Computed values

DFT-PBEsol run on Sr2GaNbO6 in I4/m (remark: without LO-TO splitting) finished: maximum zone-center phonon frequency (no LO-TO splitting) = 817 1/cm
DFT (r2SCAN) run on scheelite VScO4, (110) plane strained biaxially by -2% (remark: without LO-TO splitting) finished: maximum zone-center phonon frequency (no LO-TO splitting) = 861 1/cm [experiment: unstrained VScO4 (I41/a): highest zone-centre phonon = 826.1 cm⁻¹ (powder, Raman)]
revTPSS run on Ta3W in P2/m finished: DOS within ~0.2 eV of EF = 0.998 states/eV per atom, Fermi velocity averaged over the Fermi surface = 4.871 10⁵ m/s
DFT-PBEsol run on RbAgCdTe2 in I-4m2 finished: elastic constant C13 = 13.98 GPa, elastic constant C33 = 36.01 GPa, elastic constant C44 = 4.53 GPa, Poisson's ratio (Voigt–Reuss–Hill average) = 0.348, longitudinal wave velocity of the polycrystalline aggregate = 2.409 km s⁻¹, transverse wave speed cT in a polycrystalline solid = 1.163 km s⁻¹
DFT (LDA) run on NaSe2F2 in C2/m, #12 finished: bulk modulus = 36 GPa
DFT (r2SCAN) run on Al2In2NP3 in Pmm2, #25 (remark: without LO-TO splitting) finished: maximum zone-center phonon frequency (no LO-TO splitting) = 646 1/cm
DFT (r2SCAN) run on eta-Sn4Au in Ccce, #68, +1.6% [001] uniaxial strain (remark: without LO-TO splitting) finished: maximum zone-center phonon frequency (no LO-TO splitting) = 133 1/cm
hybrid DFT (HSE06) run on LaNi in C2/m finished: V/N = 26.4 Å³/atom